First-principles data

Formula  Symmetry  System  Method  Remark  Result  lab value
HoOH  F-43m  (110) surface, 3.7 Å film  r2SCAN  -  highest spin moment of any atom 3.907 Bohr magnetons  -
hexagonal uranium(V,VI) oxide  -  -  HISS  doubtful  calculated largest Eg near the Fermi energy 2.788 eV  U3O8 (Amm2): band gap = 1.89 eV (film, UV-vis spectroscopy)
berndtite (tin(IV) sulfide)  #164  Ni substitutional on Sn, substitution level 1/9  LDA  doubtful: it includes the strain energy of another functional's geometry  substitution energy E_sub 1.04 eV  -
ZrMn2P2 (1 0 0)  #139  3.8 Å thick  PBEsol  -  mean nearest-neighbor separation 2.307 angstrom; extent of the slab's atomic coordinates along the surface normal 2.759 angstrom; shortest nearest-neighbor distance 2.277 angstrom  -
TaNi3  #223  Ti substitutional on Ta, substitution level 1/8  r2SCAN  -  substitution energy E_sub -0.08 eV  -
ordered AlP0.4Sb0.6 (1 0 0)  #119  6.2 Å thick  LDA  -  calculated band gap 0.00 eV  -
Al4B4N7P  #6  Si substitutional on B (site 3 of 4), x_Si = 12.5%  revTPSS  doubtful: the k-mesh, or the interpolation on it, may be too coarse  average DOS within approximately ±0.4 eV of the Fermi level 0.027 states/eV per atom  -
CaCd2TeO6  #146  -  SevenNet-0 (machine-learned potential)  -  Voigt–Reuss–Hill shear modulus 46.10 GPa; Hill-averaged Young's modulus 121.3 GPa; second-order elastic constant C11 196.0 GPa; second-order elastic constant C12 102.4 GPa; second-order elastic constant C13 70.32 GPa; second-order elastic constant C33 137.8 GPa  -
Be2Hf (11-20)  #191  3.8 Å thick  SCAN+rVV10  -  specific surface energy 2.67 J m-2  -
Hf4ZrS9Se  P3m1  neutral Hf interstitial, 60-atom cell  r2SCAN  -  highest spin moment of any atom 0.000 Bohr magnetons  -
Pb3Sn2S3Se2  Cm  As substituting for Se (next to 6 Pb), 1 in 6  LDA  doubtful: it includes the strain energy of another functional's geometry  substitution energy E_sub 1.59 eV  -
Au2GeSb (11-20)  #166  7.9 Å thick  HISS  doubtful: it includes the strain energy of another functional's geometry  specific surface energy 0.54 J m-2  -